Measurements on unstrained Ag (Fm-3m) find a band gap of 0 eV (a metal, no gap). With LAK, we obtain for 3C-Ag ((111) in-plane biaxial strain of +3%, no out-of-plane cell relaxation) a computed energy band gap of 0.0 eV. In the lab, Mg0.5Zn0.5O (alloy) shows a band gap of 4.5 eV (film). With LDA, we obtain for tetragonal ordered Mg0.5Zn0.5O [I4_1/amd] a computed energy band gap of 1.9 eV. When Ta3Sb (Pm-3n) is measured, the band gap is 0 eV (A15, a metal, no gap). Calculations on Ta3Sb [Pm-3n] with r2SCAN+D3(BJ) yield a computed energy band gap of 0.0 eV. Calculations on orthorhombic La2OS2 [Ibam] with GW (G0W0 from r2SCAN) yield a computed energy band gap of 2.1 eV.